Calculations on IrPdPtAgO6 [R3, No. 146] with DFT (r2SCAN) yield a Debye temperature from elastic constants of 257.7 K.
With hybrid DFT (HSE06), we obtain for La2Bi2O4TeSe [Pm, No. 6] a density of 7.292 g/cm^3, an average distance from each atom to its closest neighbor of 2.490 Å, an a of 7.015 Å, a unit-cell parameter b of 4.125 Å, a length of lattice vector c of 7.952 Å and a lattice angle β of the conventional cell of 107.0 deg.
Calculations on the (100) surface of Mg2AgGaSe4 [I-42m] (14.9 Å film) with hybrid DFT (HSE06) yield an ionization potential of 6.5 eV.
Calculations on a neutral Sc vacancy (site 1 of 2) in Sc4InAlN6 [P2/m] (24-atom cell, from the pure elements) with hybrid DFT (HSE06) (remark: doubtful: it includes the strain energy of another functional's geometry) yield an E_form of 10.9 eV.
With DFT (LDA), we obtain for a (001)-oriented slab of MgPd2As (thickness ≈ 8 Å, indices referred to the ordered cell, In substituted for the outermost Mg) a DOS within ~0.2 eV of E_F of 0.473 states/eV per atom.
Calculations on the point defect P_As (4-fold site) in SrNiAs2 [C2/c, No. 15] (1 out of 16) with hybrid DFT (HSE06) yield a substitution energy E_sub of -0.1 eV.
Calculations on Zr2TiZn3 [P4/mmm, No. 123] with PET-MAD-S 1.6 (machine-learned potential) yield a cell volume per atom of 17 Å³ per atom.
Calculations on the (010) face of HfW2RuO8 [Cmm2, No. 35] (6.9 Å thick film) with PET-OMAD-S (machine-learned potential) yield a γ_surf of 1.1 J/m2.
With DFT (r2SCAN), we obtain for a nanosheet of NbMo3S4Se4 [Cm, No. 8] (1-layer) a WF of 5.7 eV.
Calculations on the (100) face of SrPd2Ge2 [I4/mmm, No. 139] (6.6 Å thick film) with DFT-PBEsol yield a computed bandgap of 0.0 eV. When bulk SrPd2Ge2 (I4/mmm) is measured, the band gap is 0 eV (a metal, no gap).
Calculations on the (11-20) face of HfTiNbN3 [P3m1, No. 156] (4.6 Å thick film) with hybrid DFT (HSE06) yield a computed bandgap of 0.0 eV.
With DFT (r2SCAN), we obtain for the point defect Ga_Fe (site 3 of 5) in Fe5Co3Pt8 [Pm, No. 6] (1 out of 10) a DOS within ~0.4 eV of E_F of 0.505 states/eV per atom, a DOS spin polarization near E_F of -46.35 %, a total magnetic moment per cell of 47.2 Bohr magnetons and a maximum local spin moment of 3.389 Bohr magnetons.
Calculations on Sb12P2Se14Te7 [P1, No. 1] (intermediate pair configuration) with HSE06+D3(BJ) yield a computed max. energy gap near E_F of 0.683 eV and a computed E_LUMO − E_HOMO of 0.683 eV.
With DFT-PBEsol, we obtain for the (110) face of CoPtCu2 [P4mm, No. 99] (5.6 Å thick film) a γ_surf of 2.3 J/m2.
With r2SCAN+D3(BJ)+SOC, we obtain for the (001) face of LaRhSi [P2_13, No. 198] (12.7 Å thick film) a computed bandgap of 0.0 eV. As measured, bulk LaRhSi (cubic, P213) has a band gap of 0 eV (a metal, no gap).
Calculations on a nanosheet of PdSeICl [P-1, No. 2] (2-layer slab) with HSEsol (remark: doubtful: the cells may differ in a second way, such as a distortion that only some of them made, so their differences needn't come from the stated change) yield a computed direct gap E_g,dir of 1.841 eV.
With DFT (r2SCAN), we obtain for the neutral point defect Va_Se (next to 1 Ga and 3 V) in V3FeGaSe8 [R3m, No. 160] (26-atom simulation cell, with respect to the elemental phases) (remark: doubtful) an E_form of 1.9 eV.
Calculations on the (010) face of LaCoAl [C2/m, No. 12] (6.6 Å thick film) with WC (remark: doubtful: it includes the strain energy of another functional's geometry) yield a γ_surf of 1.5 J/m2.
With hybrid DFT (HSE06), we obtain for a neutral Pd-on-Si antisite (6-fold site) in Pd2AuSi4 [R-3m] (28-atom cell, from the pure elements) (remark: doubtful: it includes the strain energy of another functional's geometry) an E_form of -0.5 eV.
With hybrid DFT (HSE06), we obtain for the neutral point defect v_Ag in PtAgBi6 [R-3, No. 148] (32 atoms per supercell) a DOS within ~0.4 eV of E_F of 0.444 states/eV per atom.
Calculations on the (010) face of Hf3Ti2C2N3 [Imm2, No. 44] (8.9 Å thick film) with DFT (r2SCAN) yield a WF of 2.8 eV.
With r2SCAN+SOC, we obtain for the (100) face of V5Ru2 [C2/m, No. 12] (4.6 Å thick film) a DOS within ~0.2 eV of E_F of 1.405 states/eV per atom.
Calculations on the point defect Cd_In (site 1 of 2) in ordered In0.5Ga0.5N [Cc, No. 9] (1 out of 12) with DD-r2SCANH yield a computed max. energy gap near E_F of 1.076 eV and a maximum local spin moment of 0.175 Bohr magnetons. As measured, In0.5Ga0.5N (alloy, wurtzite, P63mc) has a band gap of 1.75 eV (film, 295 K, optical absorption).
Calculations on the (110) face of Ra2LuMoO6 [Fm-3m, No. 225] (8.9 Å thick film) with DFT-PBEsol yield a γ_surf of 1.3 J/m2.